| formula | space group | method | volume [Å³/atom] | experimental value |
|---|---|---|---|---|
| orthorhombic EuCdGeSe4 | Ama2 | vdW-DF-cx | 26 | - |
| pyrite-type NiSe2 | Pa-3 | BEEF-vdW | 18 | volume 17.65 Å³/atom (diffraction) |